DFT results

Within DFT (r2SCAN), hexagonal Sn3IrRh2Y3 [No. 189] is found to have an imaginary part of the dielectric constant due to interband transitions at 0.5 eV of 35, an imaginary part of the dielectric constant due to interband transitions at 0.75 eV of 19, an imaginary part of the dielectric constant due to interband transitions at 1 eV of 21, an imaginary part of the dielectric constant due to interband transitions at 1.25 eV of 18, an imaginary part of the dielectric constant due to interband transitions at 1.5 eV of 22 and an imaginary part of the dielectric constant due to interband transitions at 2 eV of 17. orthorhombic Pt4B [No. 68] was studied in DFT (r2SCAN), where its 450 nm reflectance equals 50 %, its 550 nm reflectance equals 60 %, its 633 nm reflectance equals 62 % and its 650 nm reflectance equals 62 %. Within DFT (r2SCAN), tetragonal OsPrPO [No. 129] is found to have a bulk modulus B_0 of 124 GPa. Within DFT (r2SCAN), ErTl3 [Pm-3m] is found to have an unscreened free-carrier plasma energy ħω_p of 6.69 eV, a ħω of the lowest plasmon of 10.83 eV, a negative of the ratio of the real to the imaginary part of the permittivity at 633 nm of 1.2, a solar absorptance α_s (opaque) of 23 %, a visible transmittance T_vis at a film thickness of 10 nm of 24 % and a mean imaginary dielectric constant ε₂ due to interband transitions at wavelengths of 800 to 2500 nm of 50. Measurements on Ga2InN3 (alloy, P63mc) find an electronic permittivity of 5.48 (film, NIR-UV spectroscopic ellipsometry). Within r2SCAN shifted to the HSE06 gap, orthorhombic Ga2InN3 [No. 36] is found to have a refractive index in the long-wavelength limit of 2.35, an optical dielectric constant of 5.51, a RI at 589 nm of 2.56, a long-wavelength birefringence of 0.019, a birefringence (λ = 589 nm) of 0.009 and an E_onset (direct absorption, α = 1/μm) of 2.18 eV. Within DFT (r2SCAN), orthorhombic Pd2Sr2Si [No. 43] is found to have an imaginary part of the dielectric constant due to interband transitions at 0.5 eV of 48, an imaginary part of the dielectric constant due to interband transitions at 0.75 eV of 36, an imaginary part of the dielectric constant due to interband transitions at 1 eV of 40, an imaginary part of the dielectric constant due to interband transitions at 1.25 eV of 30, an imaginary part of the dielectric constant due to interband transitions at 1.5 eV of 23 and an imaginary part of the dielectric constant due to interband transitions at 2 eV of 14. cubic IrNi4W [No. 216] was studied in DFT (r2SCAN), where its Fermi-level density of states equals 0.85 per eV per atom. Ta2Nb2C3 [C2/m] was studied in DFT (r2SCAN), where its stiffness matrix element C44 equals 147 GPa, its stiffness matrix element C55 equals 137 GPa, its stiffness matrix element C66 equals 190 GPa, its stiffness matrix element C15 equals 16.9 GPa, its stiffness matrix element C25 equals 7.2 GPa and its stiffness matrix element C35 equals 38.7 GPa.